Computed values

With r²SCAN+rVV10, we obtain for Cd5In2Te8 in I-4m2 a mean atomic volume of 34.8 Å^3/atom.

With r²SCAN, we obtain for LaPPd in P6_3/mmc a mean atomic volume of 21.1 Å^3/atom.

With r²SCAN, we obtain for Na3O4P in Cc a mean atomic volume of 12.6 Å^3/atom.

With r²SCAN+rVV10, we obtain for Ca2N2NbO in P-3m1 a mean atomic volume of 12.4 Å^3/atom.

With r²SCAN, we obtain for cubic OTi a mean atomic volume of 9.9 Å^3/atom. In experiments on it, the volume is 9.89 Å³/atom (diffraction).

With HSE, we obtain for PTl in P6_3mc a mean atomic volume of 27.3 Å^3/atom.

With r²SCAN+rVV10, we obtain for CO5Pb3 in Pnma a mean atomic volume of 15.9 Å^3/atom. Experimentally, it has a volume of 16.12 Å³/atom (diffraction).

Calculations on As2Na2PdRu in P4/nmm with r²SCAN yield a mean atomic volume of 19.6 Å^3/atom.

Calculations on GaOs2Ta in Fm-3m with r²SCAN yield a mean atomic volume of 14.9 Å^3/atom.

Calculations on Br3GaRb in R-3 with r²SCAN+rVV10 yield a mean atomic volume of 37.2 Å^3/atom.

With r²SCAN, we obtain for AsHfPd in P-62m a mean atomic volume of 17.0 Å^3/atom.

With r²SCAN+rVV10, we obtain for Cl12SrTa2 in I-42d a mean atomic volume of 27.4 Å^3/atom.